1. cubic NiCo2Se4 in #227, -3% biaxial strain in the (001) plane: PET-OMat-S (machine-learned potential) mean atomic volume 16.7 Å^3/atom
2. MgGeN2 in R3m, +1.6% biaxial strain in the (0001) plane: PBEsol mean atomic volume 12.3 Å^3/atom
3. L10 NiCu in #123, -0.8% biaxial strain in the (001) plane: PET-OMat-S (machine-learned potential) mean atomic volume 11.1 Å^3/atom
4. orthorhombic Au4PbSiP2Sb2 in #38: PBEsol mean atomic volume 22.9 Å^3/atom
5. monoclinic IrPdNi2Si4 in #6, +2% biaxial strain in the (010) plane: PET-OMat-S (machine-learned potential) mean atomic volume 13.7 Å^3/atom
6. rhombohedral ordered RuGe0.25Si0.75 in #146, +3% uniaxial strain along [0001]: MACE-MPA-0 (machine-learned potential) mean atomic volume 13.8 Å^3/atom
7. B2NP in R3m, -1.5% biaxial strain in the (0001) plane: PBE mean atomic volume 8.6 Å^3/atom
8. tetragonal Mg2Ni in #140, at 20 GPa: MACE-MPA-0 (machine-learned potential) mean atomic volume 14.1 Å^3/atom [expt.: Mg2Ni (P6222) at ambient pressure: volume = 17.25 Å³/atom (diffraction)]
9. monoclinic Mg6CdZnO8 in #12, +0.75% uniaxial strain along [100]: vdW-DF mean atomic volume 10.7 Å^3/atom
10. orthorhombic AlB3N4 in #25, at 3 GPa: GFN1-xTB (tight binding) mean atomic volume 9.9 Å^3/atom
11. orthorhombic ordered Ge0.875Sn0.125 in #31: r2SCAN mean atomic volume 24.3 Å^3/atom
12. orthorhombic Hf2NbTi5Si8 in #25, +1.2% biaxial strain in the (010) plane: r2SCAN mean atomic volume 15.8 Å^3/atom
13. Nb4InC3 in P63/mmc, -1.6% uniaxial strain along [0001]: PBEsol mean atomic volume 13.1 Å^3/atom
14. Ca2FeMoO6 double perovskite, -3% biaxial strain in the (010) plane: PET-MAD-S 1.6 (machine-learned potential) mean atomic volume 10.5 Å^3/atom [expt.: unstrained Ca2FeMoO6 (P21/c): volume = 11.52 Å³/atom (diffraction)]
15. orthorhombic ZrSnSe4 in #74, -1% biaxial strain in the (100) plane: PBE mean atomic volume 27.4 Å^3/atom
16. InGaO3 in C2/m: r2SCAN mean atomic volume 11.6 Å^3/atom [expt.: InGaO3 (P63/mmc): volume = 11.42 Å³/atom (diffraction)]